Computed values

Crystal  Space group  System  Functional  Result  experimental value
Mg$_{3}$GeO$_{4}$  No. 8  under biaxial strain of +3% in the (010) plane  rev-vdW-DF2  unit-cell edge length a 4.412 Å; unit-cell parameter b 4.169 Å; unit cell dimension c 10.09 Å; density 3.821 g/cm^3; mean nearest-neighbour distance 2.022 Å; minimum first-shell distance around Ge 1.902 Å  -
Al2Ga3N3As2  R3m  -  rev-vdW-DF2  unit-cell edge length a 3.087 Å; unit cell dimension c 57.50 Å; density 4.776 g/cm^3; mean nearest-neighbour distance 2.030 Å  -
InGa$_{5}$PAs$_{5}$  No. 156  -  DFT (PBEsol)  unit-cell edge length a 4.026 Å; unit cell dimension c 19.80 Å; density 5.193 g/cm^3; mean nearest-neighbour distance 2.455 Å  -
TaMoSe$_{4}$  No. 164  under biaxial strain of -1.5% in the (0001) plane  PBE+D3(BJ)  unit-cell edge length a 3.303 Å; unit cell dimension c 25.46 Å; density 8.183 g/cm^3; mean nearest-neighbour distance 2.552 Å; minimum first-shell distance around Se 2.532 Å; maximum first-shell Se–neighbour separation r$_{max}$ 2.572 Å  -
AlB2-type VB2  P6/mmm  -1.6% uniaxial strain along [1-100]  DFT (PBE)  unit-cell edge length a 2.962 Å; unit cell dimension c 3.040 Å; density 5.169 g/cm^3; mean nearest-neighbour distance 1.899 Å; minimum first-shell distance around B 1.709 Å; maximum first-shell B–neighbour separation r$_{max}$ 1.723 Å  unstrained VB2 (AlB2 type, P6/mmm): a = 3.001, c = 3.061 Å; unstrained VB2 (hexagonal, P6/mmm): density 5.1 g/cm³ (theoretical density)
In$_{3}$AlP$_{2}$N$_{2}$  No. 38  -  DFT (PBE)  unit-cell edge length a 3.720 Å; unit-cell parameter b 7.718 Å; unit cell dimension c 10.72 Å; density 4.976 g/cm^3; mean nearest-neighbour distance 2.210 Å  -
molybdenum diboride  No. 194  at 8 gigapascals  DFT (PBEsol)  unit-cell edge length a 2.975 Å; unit cell dimension c 13.79 Å; density 7.389 g/cm^3; mean nearest-neighbour distance 1.916 Å  MoB2 (phase not stated) at ambient pressure: density 7.8 g/cm³
double perovskite strontium magnesium tungstate  No. 87  under biaxial strain of -3.6% in the (001) plane  DFT (PBE)  unit-cell edge length a 5.424 Å; unit cell dimension c 8.318 Å; density 6.505 g/cm^3; mean nearest-neighbour distance 2.067 Å; minimum first-shell distance around W 1.912 Å; maximum first-shell W–neighbour separation r$_{max}$ 1.968 Å  unstrained Sr2MgWO6 (I4/m): a = 5.585, c = 7.946 Å (powder X-ray diffraction)
TiV$_{2}$NbO$_{8}$  No. 35  -  DFT (PBEsol)  unit-cell edge length a 6.512 Å; unit-cell parameter b 6.563 Å; unit cell dimension c 5.860 Å; density 4.915 g/cm^3; mean nearest-neighbour distance 1.910 Å  -
Ag  Fm-3m  -  DFT (PBE)  unit-cell edge length a 4.149 Å; density 10.03 g/cm^3; mean nearest-neighbour distance 2.934 Å; shortest Ag nearest-neighbor distance 2.934 Å  a = 4.078 Å (fcc, 293 K), density 10.5 g/cm³ (cubic close-packed)
sphalerite-type cadmium telluride  -  under biaxial strain of +3% in the (111) plane  DFT (PBEsol)  unit-cell edge length a 6.550 Å; density 5.684 g/cm^3; mean nearest-neighbour distance 2.811 Å; minimum first-shell distance around Te 2.811 Å; maximum first-shell Te–neighbour separation r$_{max}$ 2.846 Å; relative change in the (111) interplanar spacing -2.384 %  unstrained CdTe (F-43m): density 5.85 g/cm³ (polycrystal, hot-pressed); unstrained CdTe (zinc blende, F-43m): a = 6.482 Å
Pt2GaBi  Pmmn  -2% biaxial strain in the (001) plane  DFT (PBEsol)  unit-cell edge length a 4.002 Å; unit-cell parameter b 5.408 Å; unit cell dimension c 7.141 Å; density 14.38 g/cm^3; mean nearest-neighbour distance 2.603 Å; minimum first-shell distance around Pt 2.530 Å  -
silver(II) oxide  No. 14  under biaxial strain of +1.6% in the (001) plane  DFT (PBE)  unit-cell edge length a 5.770 Å; unit-cell parameter b 3.815 Å; unit cell dimension c 5.547 Å; density 7.063 g/cm^3; mean nearest-neighbour distance 2.069 Å; minimum first-shell distance around Ag 2.049 Å  unstrained AgO (P21/c): density 7.4 g/cm³ (pycnometer)
Gd$_{3}$AuB$_{4}$  No. 71  -  PBE+U  unit-cell edge length a 3.932 Å; unit-cell parameter b 5.016 Å; unit cell dimension c 13.78 Å  -
In8As5Sb3  Pm  +1.5% biaxial strain in the (100) plane  DFT (PBE)  unit-cell edge length a 8.927 Å; unit-cell parameter b 4.565 Å; unit cell dimension c 12.88 Å; density 5.245 g/cm^3; mean nearest-neighbour distance 2.726 Å; minimum first-shell distance around In 2.673 Å  -
BaCaTi$_{2}$O$_{6}$  No. 123  -  r2SCAN meta-GGA  unit-cell edge length a 3.931 Å; unit cell dimension c 7.848 Å; density 5.055 g/cm^3; mean nearest-neighbour distance 2.107 Å; minimum first-shell distance around Ca 2.702 Å; maximum first-shell Ca–neighbour separation r$_{max}$ 2.779 Å  -